Simulation summary

BaSe2 (space group C2/m) / PBEsol / volume 30.0 A^3/atom; vs expt.: BaSe2 (C2/c): volume 33.10 Å³/atom (diffraction)
AlSe (space group P63/mmc) / rev-vdW-DF2 / volume 24.3 A^3/atom
SrBaF2 (space group R-3m, no. 166), biaxial ε_∥ = +3%, (0001) plane / PBEsol / volume 28.5 A^3/atom
K2PdH2 (space group I4/mmm) / PBEsol / volume 19.9 A^3/atom
Ga7As4Sb3 (space group R3m, no. 160) / HSE06 / volume 25.5 A^3/atom
InAg2Zr (space group P2/m, no. 10) / HSE06 / volume 20.3 A^3/atom
TaHf3C2N2 (space group P4/mmm, no. 123) / HSE06 / volume 11.6 A^3/atom
Hg2Cd3Se2Te3 (space group R3m, no. 160) / LDA / volume 31.3 A^3/atom